Simulation summary

DFT (r2SCAN) predicts that NaLiBa2Nb4O12 [I4/mmm] has a calculated bandgap of 0.00 eV. r2SCAN+D3(BJ) predicts that orthorhombic Se [Cmme] (4.5 GPa) (remark: doubtful: the cell's symmetry or starting geometry may have kept it from a lower structure) has an average volume per atom of 22.2 A^3/atom. In experiments on Se (P21/c) at ambient pressure, the volume is 30.28 Å³/atom (diffraction). vdW-DF3-opt2 predicts that Zr2CoGe [P21/m] (+1% biaxial strain in the (010) plane) has a density of states within about 0.2 eV of the Fermi energy of 0.958 states/eV per atom, a strain-induced change in total energy of 1.887 meV atom⁻¹ and an average in-plane normal stress (+ tensile, − compressive) of 1.600 GPa. MS0 predicts that zircon-type YbAsO₄ (under uniaxial strain of +3% in the [001] direction) has an electron effective mass m* of 0.42 m0. hybrid DFT (HSE06) gives NaMgSbCl6 [P312] a calculated direct band gap of 4.162 eV. DFT-PBEsol gives monoclinic CsMg₂I₅ [C2] an electron effective mass m* of 0.30 m0. SevenNet-l3i5 (machine-learned potential) predicts that Mn2IrCo2PtAl2 [Imma] (remark: without LO-TO splitting) has a highest-frequency Γ mode without LO–TO splitting of 338 cm-1. r2SCAN+SOC gives tetragonal Hf₄ZrN₄ [I4/m] a ΔEf of -1.72 eV per atom. hybrid DFT (HSE06) predicts that trigonal Ge₄SiC [P3m1] (5 GPa) has a density of states within about 0.2 eV of the Fermi energy of 0.090 states/eV per atom. r2SCAN+D3(BJ) gives Ag [Fm-3m] (+0.75% biaxial strain in the (110) plane) a calculated bandgap of 0.00 eV. As measured, unstrained Ag (Fm-3m) has a band gap of 0 eV (a metal, no gap). DD-r2SCANH predicts that pyrochlore Bi₂Sn₂O₇ has a calculated direct band gap of 4.671 eV. CAM-B3LYP gives monoclinic C₂H₆Cd [P2₁/c] a calculated bandgap of 7.76 eV. HSE06+D3 gives hexagonal LuI₃ [P6₃/m] (shear strain of +1.8% between the [0001] and [112̄0] directions) an avg. NN distance rNN of 3.002 Å, a shortest I nearest-neighbour distance of 3.001 Å and a longest I bond length in the first coordination shell of 3.009 Å. hybrid DFT (HSE06) predicts that cubic Cs₂ThCl₆ [Fm3̄m] has a ΔEf of -2.31 eV per atom. Experiment gives Cs2ThCl6 (P-3m1) a formation enthalpy of -508.7 kcal/mol (298 K, solution calorimetry). PBEsol+DMFT predicts that monoclinic LiRhSi₂ [P2₁/m] has a maximum dynamically screened moment of a d shell in the paramagnetic state of 0.027 μB, a max. d-shell μ_inst of 1.118 μB and a ratio of the quasiparticle effective mass to the band mass of 1.030. DFT (r2SCAN) predicts that Au3NbSe3Te [R3m] has an energy at which optical absorption first reaches 10 per micrometre of 1.821 eV, a reflectance (589 nm) of 38.12 %, a RI at 589 nm of 4.016, an imaginary part of the refractive index at 589 nm of 0.895, a RI at 193 nm of 1.890 and an imaginary part of the refractive index at 193 nm of 1.122.